Computed values

We ran r2SCAN+SOC on the (100) surface of CsBi2F7 in Cmmm (3.6 Å film) (remark: doubtful: it includes the strain energy of another functional's geometry) and found that its specific surface energy is 0.27 J m-2.

We ran PET-OMat-S (machine-learned potential) on a neutral N vacancy (site 5 of 5) in Ga4Al3N5P2 in Cm (28-atom cell, from the pure elements) and found that its defect formation enthalpy ΔH$_f$ is 2.78 eV.

When the (110) Zr$_4$CoPd surface in P4/mcc (t$_{film}$ = 9.1 Å) is calculated with HSE06 hybrid DFT (remark: doubtful: it includes the strain energy of another functional's geometry), the specific surface energy is 1.53 J m-2.

We ran DFT (PBEsol) on the (010) HfTi$_7$N$_4$ surface in Imm2 (t$_{film}$ = 10.4 Å) and found that its work function φ is 3.62 eV.

We ran SCAN on arsenic substituting for nitrogen in ZnN$_2$O$_6$ in Pa$\bar{3}$ (1-in-8 replacement) (remark: doubtful: it includes the strain energy of another functional's geometry) and found that its substitution energy E$_{sub}$ is -2.05 eV.

We ran DFT (PBEsol) on a neutral B interstitial in NbMo3As6 in Cm (30-atom cell) and found that its mean density of states in a window of roughly ±0.4 eV centred on E$_F$ is 0.428 states/eV per atom.

When neutral lithium in an interstitial position in Mn$_2$CrGeS$_6$ in R3 (30 atoms/cell) is calculated with r2SCAN meta-GGA, the maximum change in position of a host atom is 0.163 Å.

We ran r2SCAN+D3(BJ) on bismuth substituting for tellurium in InGa$_3$TeSe$_3$ in P3m1 (1-in-4 replacement) and found that its unit-cell parameter a is 3.879 Å, its unit-cell parameter c is 16.82 Å, its average distance from the dopant site to its 3 nearest neighbors is 2.728 Å and its change in average atomic volume is -0.102 %.

When a neutral nickel vacancy in perovskite LiNiH$_3$ (40 atoms/cell) is calculated with DFT-LDA, the mean density of states in a window of roughly ±0.4 eV centred on E$_F$ is 0.132 states/eV per atom.

We ran PBEsol+D3 on tin substituting for indium in LiCd$_2$InTe$_4$ in I$\bar{4}$2m (1-in-4 replacement) (remark: doubtful) and found that its total spin magnetic moment of the cell is 0.452 μB and its maximum site-projected spin moment is 0.088 μB.

When TaN (tantalum nitride) in P$\bar{6}$2m is calculated with OFR2, the mean density of states in a window of roughly ±0.4 eV centred on E$_F$ is 0.100 states/eV per atom.

We ran DFT (PBEsol) on a neutral chromium vacancy in CrAu$_3$ in I4/mmm (32 atoms/cell) and found that its mean density of states in a window of roughly ±0.4 eV centred on E$_F$ is 0.385 states/eV per atom, its spin polarization near the Fermi level is 1.59 %, its total spin magnetic moment of the cell is 4.615 μB and its maximum site-projected spin moment is 3.719 μB.

When chromium substituting for beryllium in BeTe (beryllium telluride) in F$\bar{4}$3m (1-in-27 replacement) is calculated with r2SCAN meta-GGA, the unit-cell parameter a is 5.683 Å, the average distance from the dopant site to its 4 nearest neighbors is 2.640 Å and the change in average atomic volume is 1.295 %.

We ran DFT (PBEsol) on Ba2LaRuO6 in R-3 (remark: not the ground state) and found that its maximum site-projected spin moment is 1.666 μB. As measured, Ba2LaRuO6 (P-1) has an ordered moment of 1.96 μB (powder, for Ru, neutron diffraction).

When Hf$_7$TiSn$_4$ in C2/m is calculated with r2SCAN meta-GGA, the V/N is 20.9 Å³ per atom.

When the (100) surface of Np2Pt2In in P4/mbm (3.8 Å film) is calculated with DFT-LDA (remark: not the ground state; doubtful: it includes the strain energy of another functional's geometry), the specific surface energy is 1.71 J m-2.